First-principles data

Formula  Symmetry  System  Functional  Remark  Result  expt.
HfSnS3Te  P3m1  P substituting for S (site 1 of 3), 1 in 12  SCAN+rVV10  doubtful: it includes the strain energy of another functional's geometry  substitution energy 2.4 eV  -
Nb1 Ni1 P2  #194  -  PBEsol+DMFT  -  long-time d-shell moment in the paramagnet (maximum over sites) 0.034 μ_B; largest instantaneous d-shell moment m_inst 1.711 μ_B  -
La1 Ni2 Sc1 Sn2  #12  -  rMS-RPBEl  -  D(E) averaged from about 0.4 eV below to about 0.4 eV above EF 0.558 states/eV per atom  -
Be3 Nb1  #166  neutral Nb vacancy defect (Vac_{Nb}) (16-fold site), 48-atom cell, Nb-rich  PBEsol  -  ΔEf 3.8 eV  -
TiPdGe  P-6m2  (11-20) surface, 10.6 Å film  rMS-RPBEl  -  D(E) averaged from about 0.2 eV below to about 0.2 eV above EF 0.640 states/eV per atom  -
Ca1 Nb2 O6  #12  -  r2SCAN  -  formation energy from the elements -3.1 eV atom⁻¹  Ca1 Nb2 O6 (Pbcn): formation enthalpy = -2664 kJ/mol, or -3.068 eV/atom (powder, 298.15 K)
Al1 Ga2 Li3 O6  #8  -  GW (G₀W₀@r2SCAN)  -  calculated direct band gap 3.477 eV  -
Cr1 N1 Ta1  #157  -  SevenNet-0 (machine-learned potential)  -  V/N 12 Å³/atom  -
Co1 Fe1 Sn2 Zr2  #90  -  PBEsol  -  magnetic moment 0.2 μB per atom  -
Mg2YPd4Al  R-3m  (11-20) surface, 11.3 Å film  r2SCAN  -  average nearest-neighbor distance 2.645 Å; distance between the top and bottom atomic planes of the slab 9.352 Å; separation of the closest pair of atoms 2.565 Å  -
Pt5 Rh2 Ru7  #156  -  r2SCAN  -  formation energy from the elements 0.0 eV atom⁻¹  -
Ba1 Bi1 Cd1 P1 Sr1 (100) surface  #36  6.9 Å film  HSE06  -  surface energy 0.7 J/m²  -
ordered CdS₀.₈Se₀.₂  #82  -  Stillinger-Weber (force field)  without LO-TO splitting  maximum zone-center phonon frequency (no LO-TO splitting) 376 cm-1  -
As1 In1  -  -  HSE06  doubtful  calculated max. energy gap near EF 0.374 eV  band gap = 0.35 eV (bulk)
Ag1 Y5  #123  -  r2SCAN+rVV10  -  calculated E_gap 0.0 eV  -
Si4 Ta3 Ti1 Zr1  #4  -  MACE-MPA-0 (machine-learned potential)  -  polycrystalline shear wave velocity 3.377 km s⁻¹; Debye temperature from elastic constants 441.0 K  -
Cu3Au-type PtNi₃ (111) surface  -  4.2 Å film  r2SCAN  -  surface energy 2.0 J/m²  -
Mn2PdAu3  Cmmm  neutral Au vacancy (next to 4 Au, 6 Mn and 2 Pd), 36-atom cell, from the pure elements  PET-OMat-S (machine-learned potential)  -  ΔEf 1.3 eV  -
As1 Sc3 Se1  #11  -  HISS  -  D(E) averaged from about 0.4 eV below to about 0.4 eV above EF 0.440 states/eV per atom  -
Mo1 Ni3 Pt3  #176  neutral Ni vacancy defect (Vac_{Ni}), 28-atom cell  r2SCAN  -  mean outward relaxation of the nearest neighbours around the defect -0.025 Å; max. displacement of host atoms 0.097 Å  -
Ni4 Zn1 (110) surface  #87  11.7 Å film  PBEsol+DMFT  -  long-time d-shell moment in the paramagnet (maximum over sites) 0.546 μ_B; largest instantaneous d-shell moment m_inst 1.004 μ_B; mass enhancement m*/m 2.301  -
Te4As3PS2  Cm  -  PET-OMAD-S+D3(BJ) (machine-learned potential)  -  formation energy from the elements -0.1 eV atom⁻¹  -
Pt1 Se4 V1  #12  isolated sheet, 1 layer  rVV10  -  formation energy from the elements -0.3 eV atom⁻¹  -
Ti8In  I4/mmm  (100) surface, 17.7 Å film  r2SCAN  -  average nearest-neighbor distance 2.835 Å; distance between the top and bottom atomic planes of the slab 16.17 Å; separation of the closest pair of atoms 2.755 Å  -
ordered Hf₀.₂₅Ti₀.₇₅N  #139  N-site C (C_{N}) (next to 1 Hf and 5 Ti), 1 in 16  r2SCAN  -  lattice parameter a 4.331 Å; lattice parameter c 8.659 Å; mean distance between the dopant and its 6 nearest neighbours 2.134 Å; per-atom volume change ΔV/V0 0.413 %  -
MgHg2Te3  Cc  -  PBEsol  without LO-TO splitting  maximum zone-center phonon frequency (no LO-TO splitting) 250 cm-1  -
Ge2 Nd1 Rh2  #139  -  PBEsol  -  lattice parameter a 4.111 Å; lattice parameter c 10.49 Å; density 9.282 g cm⁻³; average nearest-neighbor distance 2.588 Å; separation of the closest pair of atoms 2.438 Å  a = 4.153, c = 10.363 Å (diffraction)
ferroelectric LiNbO3  R3c  Ca substituting for Nb, 1 in 8  PBEsol  -  substitution energy 7.9 eV  -
Hf1 S8 Sn1 Ti2  #2  -  LDA  -  D(E) averaged from about 0.4 eV below to about 0.4 eV above EF 0.199 states/eV per atom  -
Au1 Cs1 Te2 Zn1  #67  Au-site Hg (Hg_{Au}), 12.5% Hg  r2SCAN50  -  calculated energy separation between the highest filled and lowest empty states 2.849 eV; total spin moment ms of the cell 1 μ_B; largest atomic spin magnetic moment 0.218 μ_B  -
hexagonal LaPO₄  -  neutral P self-interstitial (Pᵢ), 36-atom cell  LDA  -  total spin moment ms of the cell 1 μ_B; largest atomic spin magnetic moment 0.602 μ_B  -
L12 TiAl3  Pm-3m  Ga substituting for Al, 1 in 48  r2SCAN  -  D(E) averaged from about 0.4 eV below to about 0.4 eV above EF 0.501 states/eV per atom  -